Calculated properties

According to r2SCAN, Re replacing Ta in trigonal tantalum boride TaB2 (No. 164) (1 out of 18) has a substitutional energy of 2.84 eV.
According to HSE06, monoclinic Ba2BiO6Sb has a mean atomic volume of 15.6 Å³ per atom. When it is measured, the volume is 15.54 Å³/atom (diffraction).
At the OFR2 level, a neutral Ag-on-Sn antisite in rhombohedral silver tin selenide Ag4Sn3Se8 (No. 166) (cell size N_atoms = 30) shows a density of electronic states g(E) within roughly 0.4 eV on either side of the Fermi level of 0.341 states/eV per atom.
According to PBEsol, tetragonal intermetallic IrNi (100) (No. 141) (3.6 Å thin film) has an E_vac − EF of 5.41 eV.
At the PBEsol level, orthorhombic intermetallic La2CeIn2 (No. 71) (remark: doubtful) shows a density of electronic states g(E) within roughly 0.4 eV on either side of the Fermi level of 2.619 states/eV per atom.
According to PBEsol, Sb replacing As in tetragonal ordered RhNiAs0.5P0.5 (No. 99) (1 out of 4) has a substitutional energy of 0.74 eV.
According to PBEsol+DMFT, rhombohedral nickel lead fluoride NiPbF6 (No. 148) has a maximum long-time d-shell magnetic moment in the paramagnetic phase of 1.907 Bohr magnetons and an instantaneous d-shell moment (maximum over sites) of 1.933 Bohr magnetons.
At the GLLB-SC level, orthorhombic calcium oxide CaO2 (001) (No. 71) (13.7 Å thin film) shows a calculated Eg of 4.46 eV.